{"formula": "monoclinic Mo4Mn5CrCo2", "sg": "C2/m, No. 12", "xc": "PET-OMat-S (machine-learned potential)", "formation energy from the elements [eV per atom]": -0.1}
{"formula": "monoclinic C2H5Cl", "sg": "P2_1/c, No. 14", "case": "at 2 GPa", "experiment": "C2H5Cl (P21/c): a = 5.282, b = 9.815 Å (single crystal, 100 K, single-crystal X-ray diffraction, on the paper's own axes)", "xc": "r2SCAN+D3(BJ)", "cell length a [angstrom]": 5.019, "cell parameter along the b axis [angstrom]": 9.210, "lattice parameter c [angstrom]": 7.247, "calculated density [g cm⁻³]": 1.523, "average nearest-neighbour interatomic distance [angstrom]": 1.177, "smallest first-neighbour distance of hydrogen [angstrom]": 1.084}
{"formula": "monoclinic In2Al2BP5", "sg": "Cm, No. 8", "case": "-2.4% biaxial strain in the (010) plane", "xc": "PET-MAD-S 1.6 (machine-learned potential)", "volume [Å³ per atom]": 20}
{"formula": "Heusler MnNi2Sb", "xc": "r2SCAN", "average DOS within approximately ±0.2 eV of the Fermi level [states/eV per atom]": 0.479, "average band velocity magnitude at EF [10⁵ m/s]": 4.951, "DOS spin polarization near EF [%]": -15.06, "largest local spin magnetic moment μ_spin [μB]": 3.849}
{"formula": "Ba4N2S", "sg": "Fd-3m", "xc": "PBEsol+D3(BJ)", "volume [Å³ per atom]": 29}
{"formula": "bismuthinite (Bi2S3)", "experiment": "Bi2S3 (Pnma): smallest direct gap 1.7 eV (electrodeposited film)", "xc": "B3PW91", "calculated Eg (direct) [eV]": 2.480}
{"formula": "Cd6SSeTe4", "sg": "Cm", "xc": "PBEsol", "lowest zone-center optical phonon frequency (negative if imaginary) [1/cm]": 24.37}
{"formula": "tetragonal ordered Hg0.2Zn0.8S", "sg": "I-4, No. 82", "xc": "DSH", "calculated band gap [eV]": 2.9}
{"formula": "tetragonal Na2TeCl4Br2", "sg": "I4/mmm, No. 139", "xc": "OFR2", "mh* (harmonic average over directions) [mₑ]": 1.450}
{"formula": "triclinic ordered NaSbTe0.5Se1.5", "sg": "P1, No. 1", "xc": "HSE06", "calculated Eg (direct) [eV]": 1.194}
{"formula": "monoclinic Ga8Al4AsPSb10", "sg": "Cm, No. 8", "xc": "r2SCAN", "cell length a [angstrom]": 42.62, "cell parameter along the b axis [angstrom]": 4.288, "lattice parameter c [angstrom]": 7.421, "calculated density [g cm⁻³]": 4.946, "average nearest-neighbour interatomic distance [angstrom]": 2.591, "interaxial angle β in the conventional cell [°]": 100.0}
{"formula": "W4Ru3Al", "sg": "Pmmm", "xc": "PBEsol", "average DOS within approximately ±0.2 eV of the Fermi level [states/eV per atom]": 1.080}